According to DFT-PBEsol, rhombohedral BrClK2O6 (space group R3m) (+3.6% axial strain in the [1-100] direction) has an a-axis lattice constant of 5.987 Å, a unit-cell parameter c of 16.74 Å, a mass density of 2.835 g/cm^3, a mean nearest-neighbour (NN) spacing of 1.839 Å, a shortest center-to-vertex distance in the Cl coordination polyhedron of 1.506 Å and a longest Cl bond length in the first coordination shell of 1.508 Å.
Measurements on CdO3Ti (Pnma) find a band gap of 2.8 eV (powder, diffuse reflectance). At the DFT-PBE level, rhombohedral CdO3Ti (space group R32) shows a theoretical Eg^dir of 2.050 eV.